Simulation summary

Task: estimate the DFT (PBE) result for goethite (HFeO₂) (space group Pnma) ((010) in-plane biaxial strain of +3%, no out-of-plane cell relaxation) (remark: doubtful).
Answer: harmonic mean of the directional hole effective masses 1.639 mₑ and strain-induced change in total energy 8.209 meV/atom

Task: estimate the PBEsol+D3(BJ) result for 8H-zinc monosulfide.
Answer: harmonic mean of the directional hole effective masses 0.401 mₑ
When ZnS (phase not stated) is measured, the hole mass is 0.58 m_e (300 K, zincblende and wurtzite not distinguished).

Q: What does DFT (PBE) give for a sheet of PtPdSe2S2 (+1.6% biaxial strain in its plane)?
A: The harmonic mean of the directional hole effective masses is 1.576 mₑ, the strain-induced change in total energy is 5.205 meV/atom and the average in-plane stress (tensile positive) is 2.116 N/m.

Q: What does r²SCAN+D3(BJ) give for SnCdO₂ (space group P4/nmm)?
A: The harmonic mean of the directional hole effective masses is 0.651 mₑ.

Task: estimate the DFT (PBE) result for YGa5N6 (space group Cm).
Answer: harmonic mean of the directional hole effective masses 1.380 mₑ

Task: estimate the DFT (PBE) result for RbNiCl3 (space group P63/mmc) (-2.25% biaxial strain in the (0001) plane) (remark: doubtful).
Answer: harmonic mean of the directional hole effective masses 1.568 mₑ

Task: estimate the DFT (PBE) result for AgLa₃SiS₇ (space group P6₃) (-1% (0001) biaxial strain) (remark: doubtful).
Answer: harmonic mean of the directional hole effective masses 1.179 mₑ

Task: estimate the DFT (LDA) result for GaYSrO₄ (space group I4mm).
Answer: harmonic mean of the directional hole effective masses 1.504 mₑ

Task: estimate the GFN1-xTB (tight binding) result for Ti₃SiO₈ (space group C2/m) (+0.8% (001) biaxial strain).
Answer: harmonic mean of the directional hole effective masses 0.979 mₑ, strain-induced change in total energy 1.201 meV/atom and average in-plane stress (σxx + σyy)/2 (tensile > 0) 2.693 GPa

Q: What does DFT (LDA) give for cubic BaTiO3 (space group Pm-3m) (+2% uniaxial strain along [001], other dimensions held) (remark: doubtful: the differences between the cells may be largely numerical noise or rounding)?
A: The harmonic mean of the directional hole effective masses is 1.095 mₑ.

Task: estimate the DFT (PBEsol) result for Al₂YScO₆ (space group P4/mmm).
Answer: harmonic mean of the directional hole effective masses 0.681 mₑ

Task: estimate the DFT (LDA) result for Si2GeO6 (space group C222) (-2% biaxial strain in the (010) plane) (remark: doubtful).
Answer: harmonic mean of the directional hole effective masses 2.787 mₑ

Q: What does optB88-vdW give for Mo₂W₂S₃Se₅ (space group Cm) ((100) in-plane biaxial strain of +2%, no out-of-plane cell relaxation)?
A: The harmonic mean of the directional hole effective masses is 0.780 mₑ.

Task: estimate the DFT (r2SCAN) result for AlScInN₃ (space group P2₁).
Answer: harmonic mean of the directional hole effective masses 1.758 mₑ

Q: What does rVV10 give for HfSiC₂ (space group P6₃mc)?
A: The harmonic mean of the directional hole effective masses is 0.431 mₑ.

Task: estimate the DFT (PBE) result for BaLiB₃S₆ (space group Cc) (+2% (001) biaxial strain) (remark: doubtful).
Answer: harmonic mean of the directional hole effective masses 1.779 mₑ

Task: estimate the rSCAN result for In₂Sc₄YN₇ (space group Cm) (remark: doubtful).
Answer: harmonic mean of the directional hole effective masses 0.489 mₑ

Task: estimate the TASK result for Cu2MnGeS4 (space group Pmn21).
Answer: harmonic mean of the directional hole effective masses 0.565 mₑ and largest atomic spin magnetic moment 4.381 μB
Experimentally, Cu2MnGeS4 (Pmn21) has an ordered moment of 4.3 μB (for Mn, neutron diffraction).

Q: What does DFT (PBEsol) give for TiZrSr₂O₆ (space group P4/mmm) (P = 15 GPa) (remark: doubtful)?
A: The harmonic mean of the directional hole effective masses is 1.246 mₑ.

Task: estimate the DFT (PBE) result for WZrO₅ (space group Pmn2₁) (remark: doubtful).
Answer: harmonic mean of the directional hole effective masses 2.786 mₑ

Task: estimate the PBE+D3(BJ)+SOC result for MgCuNaTe₂ (space group P-4m2).
Answer: harmonic mean of the directional hole effective masses 0.301 mₑ

Task: estimate the DFT (PBE) result for ordered Ga₀.₇₅Al₀.₂₅N (space group P3m1).
Answer: harmonic mean of the directional hole effective masses 0.503 mₑ

Q: What does vdW-DF-C09 give for elemental selenium (space group P3₂21) (remark: doubtful)?
A: The harmonic mean of the directional hole effective masses is 1.697 mₑ.
Experiment gives Se (trigonal, P3121) a hole mass of 1.4 m_e (density-of-states).

Task: estimate the MS2 result for TaVO₄ (space group P-4m2).
Answer: harmonic mean of the directional hole effective masses 2.917 mₑ and largest atomic spin magnetic moment 1.841 μB

Task: estimate the DFT (PBEsol) result for Al₃Ga₂InP₆ (space group Pm) (+1% (010) biaxial strain).
Answer: harmonic mean of the directional hole effective masses 0.306 mₑ, strain-induced change in total energy 2.118 meV/atom and average in-plane stress (σxx + σyy)/2 (tensile > 0) 1.665 GPa

Q: What does DFT (PBEsol) give for potassium fluoride (space group Fm-3m) (uniaxial strain ε = -2% along [001]) (remark: doubtful)?
A: The harmonic mean of the directional hole effective masses is 2.463 mₑ.

Q: What does BLYP give for B₄AlNAs₄ (space group R3m)?
A: The harmonic mean of the directional hole effective masses is 0.325 mₑ.

Task: estimate the DFT (PBEsol) result for NbTaAs₂O₁₀ (space group Pm).
Answer: harmonic mean of the directional hole effective masses 1.875 mₑ

Task: estimate the DFT (PBE) result for ordered W₀.₂₅Mo₀.₇₅O₃ (space group Pm) ((001) in-plane biaxial strain of -1.5%, no out-of-plane cell relaxation).
Answer: harmonic mean of the directional hole effective masses 1.709 mₑ

Q: What does DFT (PBEsol) give for HfAl₂BaO₆ (space group I-42m)?
A: The harmonic mean of the directional hole effective masses is 0.967 mₑ.

Q: What does GLLB-SC give for a sheet of WMoSe4 (+1% biaxial strain in its plane)?
A: The harmonic mean of the directional hole effective masses is 0.499 mₑ.

Q: What does GLLB-SC give for ordered ZnS₀.₅Se₀.₅ (space group P3m1)?
A: The harmonic mean of the directional hole effective masses is 0.423 mₑ.